First-principles data

With PBEsol, we obtain for Rh<sub>5</sub>CuAl<sub>4</sub> in P4/mmm (remark: without LO-TO splitting) a highest zone-center phonon frequency of 406 cm-1.

With r2SCAN+D3(BJ)-ATM, we obtain for Ca2ScO3Cl in P4/nmm (on the lattice of Sr2ScO3Cl) (remark: without LO-TO splitting) a highest zone-center phonon frequency of 697 cm-1.

With HSE06, we obtain for V2Au in C2/m (remark: without LO-TO splitting) a highest zone-center phonon frequency of 318 cm-1.

With r2SCAN, we obtain for BaNi2Ge2O7 in I4/mmm (remark: not the ground state; without LO-TO splitting) a highest zone-center phonon frequency of 691 cm-1.

With PBEsol, we obtain for Li<sub>2</sub>ScBiTe<sub>4</sub> in P2/m (remark: without LO-TO splitting) a highest zone-center phonon frequency of 237 cm-1.

With AM05, we obtain for CaAgCuSi<sub>2</sub> in I-4m2 (remark: without LO-TO splitting) a highest zone-center phonon frequency of 442 cm-1.

Calculations on Hg<sub>2</sub>Al in P6<sub>3</sub>mc with PBEsol (remark: without LO-TO splitting) yield a highest zone-center phonon frequency of 194 cm-1.

Calculations on CuAl<sub>3</sub>As<sub>2</sub>Te<sub>2</sub> in P-4m2 with r2SCAN (remark: without LO-TO splitting) yield a highest zone-center phonon frequency of 378 cm-1.

Calculations on Mg<sub>3</sub>IrAu<sub>2</sub> in P4/mmm with PBEsol (remark: without LO-TO splitting) yield a highest zone-center phonon frequency of 312 cm-1.

With PBEsol, we obtain for In<sub>2</sub>Al<sub>2</sub>NP<sub>3</sub> in Amm2 ((001)-plane biaxial strain: -1.5%) (remark: without LO-TO splitting) a highest zone-center phonon frequency of 589 cm-1.

With r2SCAN, we obtain for CaLaAuIn in F-43m (remark: without LO-TO splitting) a highest zone-center phonon frequency of 163 cm-1.

With rVV10, we obtain for gallium monochloride (GaCl) in Cmcm (uniaxial strain ε = +1.6% along [001]) (remark: without LO-TO splitting) a highest zone-center phonon frequency of 285 cm-1.

With r2SCAN, we obtain for RbTaAs<sub>2</sub> in I-42d (remark: without LO-TO splitting) a highest zone-center phonon frequency of 308 cm-1.

With PET-OMAD-S (machine-learned potential), we obtain for PbSnSSe in R3m (pressure: 1.5 GPa) (remark: without LO-TO splitting) a highest zone-center phonon frequency of 220 cm-1.

Calculations on potassium fluoroselenite (KSeO<sub>2</sub>F) in P2<sub>1</sub>/m (uniaxial strain ε = +0.8% along [100]) with r2SCAN (remark: without LO-TO splitting) yield a highest zone-center phonon frequency of 908 cm-1.

Calculations on SrPd2SiP in I4mm (on the lattice of SrPd2GeP) with r2SCAN (remark: without LO-TO splitting) yield a highest zone-center phonon frequency of 311 cm-1.

Calculations on AlB<sub>2</sub>P<sub>3</sub> in P3m1 (pressure: 8 GPa) with SOGGA (remark: without LO-TO splitting) yield a highest zone-center phonon frequency of 778 cm-1.

With PBEsol, we obtain for Nb<sub>5</sub>Ru in P4/mmm (+1.6% [100] uniaxial strain, lateral dimensions fixed) (remark: without LO-TO splitting) a highest zone-center phonon frequency of 244 cm-1.

With PET-MAD-S 1.6 (machine-learned potential), we obtain for HfZrGe2O8 in I-4 (remark: without LO-TO splitting) a highest zone-center phonon frequency of 791 cm-1.

With PET-OMat-S+D3(BJ) (machine-learned potential), we obtain for HgMg<sub>5</sub>S<sub>3</sub>Se<sub>3</sub> in P3m1 (remark: without LO-TO splitting) a highest zone-center phonon frequency of 384 cm-1.

With PBEsol, we obtain for Ta<sub>7</sub>Pt in I4/mmm (remark: without LO-TO splitting) a highest zone-center phonon frequency of 189 cm-1.

With PET-OMAD-S (machine-learned potential), we obtain for hafnium monoboride (HfB) in Cmcm (remark: without LO-TO splitting) a highest zone-center phonon frequency of 627 cm-1.

Calculations on KYIn<sub>2</sub>Br<sub>6</sub> in R3 with HSE06 (remark: without LO-TO splitting) yield a highest zone-center phonon frequency of 180 cm-1.

With r2SCAN, we obtain for Ta<sub>5</sub>Ru in Cmmm (uniaxial strain ε = +3% along [100]) (remark: without LO-TO splitting) a highest zone-center phonon frequency of 198 cm-1.

With PET-OMat-S (machine-learned potential), we obtain for BaZrRhAl in F-43m (remark: without LO-TO splitting) a highest zone-center phonon frequency of 224 cm-1.

With MACE-MPA-0 (machine-learned potential), we obtain for Ti<sub>4</sub>N<sub>3</sub> in Cmmm (uniaxial strain ε = -1.5% along [010]) (remark: without LO-TO splitting) a highest zone-center phonon frequency of 604 cm-1.

As measured, unstrained YBaCuFeO5 (alloy, P4/mmm) has a highest zone-centre phonon of 675 cm⁻¹ (300 K, Raman). Calculations on YBaCuFeO<sub>5</sub> in P4mm (+2% [001] uniaxial strain, lateral dimensions fixed) with r2SCAN (remark: not the ground state; without LO-TO splitting) yield a highest zone-center phonon frequency of 626 cm-1.

Calculations on AgSn<sub>2</sub>Te<sub>3</sub> in Immm with HSE03 (remark: without LO-TO splitting) yield a highest zone-center phonon frequency of 118 cm-1.

With PBEsol, we obtain for VNb<sub>3</sub> in Fm-3m (remark: without LO-TO splitting) a highest zone-center phonon frequency of 233 cm-1.

With PET-OMAD-S (machine-learned potential), we obtain for Ta2NbCN2 in Pm (remark: without LO-TO splitting) a highest zone-center phonon frequency of 738 cm-1.

As measured, CdGa2S4 (I-4) has a highest zone-centre phonon of 363 cm⁻¹ (single crystal, room-temperature Raman). With PBEsol, we obtain for defect chalcopyrite cadmium thiogallate in I-4 (remark: without LO-TO splitting) a highest zone-center phonon frequency of 359 cm-1.

Calculations on cadmium gallate (CdGa<sub>2</sub>O<sub>4</sub>) in Fd-3m (in the unit cell of ZnGa<sub>2</sub>O<sub>4</sub>) with r2SCAN (remark: without LO-TO splitting) yield a highest zone-center phonon frequency of 822 cm-1.